VNb2TaO8 (space group P2/m) / DFT (PBE) / formation enthalpy -2.5 eV per atom
MgSnO2 (space group P21/m), +3.6% shear strain between [001] and [010] / DFT (LDA) / calculated E_g 1.7 eV
sodium metaphosphate (NaPO3) (space group R-3c), biaxial ε_∥ = -3%, (0001) plane / DFT (r2SCAN) / lattice parameter a 5.179 Å / lattice constant c 16.55 Å / crystal density 2.642 g/cm³ / mean nearest-neighbour distance 1.645 Å / shortest P–neighbor distance in the first coordination shell 1.476 Å / maximum first-shell bond length around phosphorus 1.476 Å [experiment: unstrained NaPO3 (phase not stated): density = 2.476 g/cm³ (described as glassy mass)]
InGaP2 (space group P-4m2), same cell size and shape as InGaAs2 / DFT (PBE) / second-order elastic constant C44 37.81 GPa / ν (Hill average) 0.115 / polycrystalline longitudinal elastic wave velocity v_l 4.389 km s⁻¹ / isotropic aggregate V_S 2.894 km s⁻¹ / Θ_D (elastic) 315.9 K
YScN2 (space group P3m1), biaxial ε_∥ = +1%, (0001) plane / PET-MAD-S 1.6 (machine-learned potential) / strain energy E_s 3.036 meV/atom / mean in-plane stress σ_∥ (positive = tensile) 3.686 GPa
HfZr2TiO8 (space group Pm), [100] axis strained by +3.6%, remaining dimensions unchanged / DFT (PBEsol) / effective mass of electrons 1.21 m_0
ZrSn3S8 (space group R-3m), biaxial ε_∥ = +0.75%, (0001) plane / DFT (PBE) (remark: doubtful) / effective mass of electrons 0.18 m_0
Na2ZnS2 (space group P2_1/c) / HSE06@PBE / calculated minimum direct energy gap 3.307 eV
tin monocarbide (SnC) (space group P6_3mc), [1-100] axis strained by +3%, remaining dimensions unchanged / WC / calculated E_g 0.6 eV
cubic perovskite calcium zirconium trioxide, under an applied pressure of 2.5 GPa / DFT (PBEsol) / V/N 14 Å3/atom [experiment: CaZrO3 (Pm-3m) at ambient pressure: volume = 12.99 Å³/atom (diffraction)]
Ba4PbTi5O15 (space group P4/mmm), biaxial ε_∥ = +0.75%, (001) plane / DFT (PBE) / lattice parameter a 4.040 Å / lattice constant c 19.93 Å / crystal density 6.309 g/cm³ / mean nearest-neighbour distance 2.170 Å / shortest Ba–neighbor distance in the first coordination shell 2.845 Å / maximum first-shell bond length around barium 2.857 Å
Na2TaNbO6 (space group P4/m) / DFT (PBEsol) / crystal density 5.804 g/cm³ / mean nearest-neighbour distance 2.083 Å / lattice parameter a 5.484 Å / lattice constant c 3.956 Å / mean Na-site bond distance (CN = 4) 2.509 Å
Cu2GaInSe4 (space group I-4), biaxial ε_∥ = +2.4%, (001) plane / DFT (PBE) / calculated E_g 0.0 eV
RuCoNiGe6 (space group C2/m) / LAK (remark: doubtful: it includes the strain energy of another functional's geometry) / formation enthalpy 0.0 eV per atom
GaBiO4 (space group P3_121) / DFT (PBE) / formation enthalpy -1.0 eV per atom
hcp Fe (space group P63/mmc), +3% uniaxial strain along [11-20], other dimensions held / DFT (r2SCAN) (remark: doubtful) / calculated E_g 0.0 eV [experiment: unstrained Fe (phase not stated): band gap = 0 eV (a metal, no gap)]
GaB3N2As2 (space group R3m) / SCAN / calculated E_g 0.0 eV
potassium trifluoromagnesate (KMgF3) (space group Pm-3m), same cell size and shape as KMnF3 / SevenNet-0 (machine-learned potential) / arithmetic mean of the Voigt and Reuss shear moduli 27.02 GPa / modulus of elasticity (Hill average) 64.12 GPa / second-order elastic constant C11 60.66 GPa / second-order elastic constant C12 20.78 GPa / second-order elastic constant C44 33.12 GPa / ν (Hill average) 0.186 [experiment: unstrained KMgF3 (cubic perovskite, Pm-3m): shear modulus = 47 GPa; unstrained KMgF3 (perovskite, Pm-3m): Poisson's ratio = 0.233 (single crystal, 293 K, Hill average of single-crystal constants, ultrasonic pulse)]
In4TeS3, sheet, +1% biaxial strain in its plane / DFT (PBE) (remark: doubtful) / E_vac − E_VBM 5.6 eV
SrBiFeMnO6 (space group R3), -4.5% uniaxial strain parallel to [0001] / DFT (PBE) / net magnetic moment μ 0.8 μB/atom
WReSe2Te2 (space group P3m1) / DFT (PBEsol) / net magnetic moment μ 0.1 μB/atom
Al5P3As2 (space group R3m) / GFN1-xTB (tight binding) / K_0 69 GPa
MgZn3O4 (space group R3m), +2% uniaxial strain along [1-100] / DFT (PBEsol) / calculated minimum direct energy gap 0.948 eV [experiment: Mg0.25Zn0.75O (alloy, wurtzite, P63mc): band gap = 3.8 eV (film, 300 K, optical absorption)]
Mg10TlGa (space group C2), (001) in-plane biaxial strain of -4.5%, no out-of-plane cell relaxation / DFT (PBE) / mean nearest-neighbour distance 3.003 Å / shortest Ga–neighbor distance in the first coordination shell 2.981 Å / maximum first-shell bond length around gallium 3.117 Å